Crystal	Symmetry	System	Functional	Remark	Volume per atom [A^3/atom]	experiment
4H-SiC	P6<sub>3</sub>mc, hexagonal	-1% uniaxial strain along [0001]	MEAM (force field)	-	10.3	unstrained SiC (24-layer polytype, R3m): volume = 10.37 Å³/atom (diffraction)
Al1 B1 N2	P-4m2, tetragonal	-	DFT (PBE)	-	8.2	-
Al1 P1 S4	I222, orthorhombic	-	DFT-LDA	doubtful: it relaxed to a cell whose proportions differ from the given one's by over 8%	22.6	Al1 P1 S4 (P222): volume = 23.99 Å³/atom (diffraction)
Nb2 S7 Sr3	C2/m, monoclinic	at 0.5 GPa	PET-MAD-S 1.6 (machine-learned potential)	-	23.5	-
Ni1 O1	R-3m, rhombohedral	-	DFT (PBE)	-	9.2	Ni1 O1 (Fm-3m): volume = 9.08 Å³/atom (diffraction)
Ba2 O6 Sn1 Zr1	P4/mmm, tetragonal	-	rigid-ion Morse (force field)	-	14.4	-
SnSSe	P63mc	-	PBE+D3(BJ)	-	22.9	-
Mo4SSe7	Pm	-0.75% biaxial strain in the (001) plane	GFN1-xTB (tight binding)	doubtful: it relaxed to a cell whose proportions differ from the given one's by over 8%	19.7	-